First-principles data

| Compound | Space group | System | Functional | Remark | Result | measured |
|---|---|---|---|---|---|---|
| InZnRh2 | P4/mmm, tetragonal | -2% biaxial strain in the (110) plane | DFT-PBEsol | without LO-TO splitting | highest optical phonon frequency at Γ 240 cm^-1 | - |
| In4Bi | P-3m1 | +1.6% uniaxial strain along [1-100], other dimensions held | DFT-PBEsol | - | average DOS within approximately ±0.2 eV of the Fermi level 0.432 states/eV per atom; energy difference ΔE with respect to the unstrained lattice 1.262 meV atom⁻¹; stress along the uniaxial loading direction (positive for tension) 0.946 GPa | - |
| ZnPd5Ti | P4/mmm, tetragonal | - | DFT-HSE06 | - | bulk modulus K 147 GPa | - |
| SrCu2In2 | I4/mmm | - | DFT-HSE06 | - | mean atomic volume 23 A^3/atom | - |
| Rh4NiPtAl6 | I4/mmm | - | DFT (LDA) | - | average DOS within approximately ±0.4 eV of the Fermi level 0.401 states/eV per atom | - |
| Ba2Au2In | Immm | - | DFT-HSE06 | - | mean atomic volume 31 A^3/atom | - |
| Ga3CdCa | I-4m2, tetragonal | - | DFT-r2SCAN | - | average DOS within approximately ±0.2 eV of the Fermi level 0.204 states/eV per atom | - |
| Zn2ZrSc | P4/mmm, tetragonal | - | SevenNet-0 (machine-learned potential) | - | lowest optical phonon frequency at Γ (imaginary shown as negative) 101.1 cm^-1 | - |
| germanium carbide | P-6m2, hexagonal | -1% biaxial strain in the (0001) plane | DFT-PBEsol | without LO-TO splitting | highest optical phonon frequency at Γ 936 cm^-1 | - |
| ScNiAs | F-43m | - | rSCAN | - | calculated band gap 0.6 eV | - |
| ordered GeSe0.75Te0.25 | Cmmm, orthorhombic | - | DFT (LDA) | - | bulk modulus K 66 GPa | GeSe0.75Te0.25 (alloy, P63mc): bulk modulus = 20 GPa (synchrotron powder XRD in a diamond anvil cell) |
| cadmium gallium sulfide | P-42m, tetragonal | - | DFT-r2SCAN | - | ΔEf -0.8 eV per atom | - |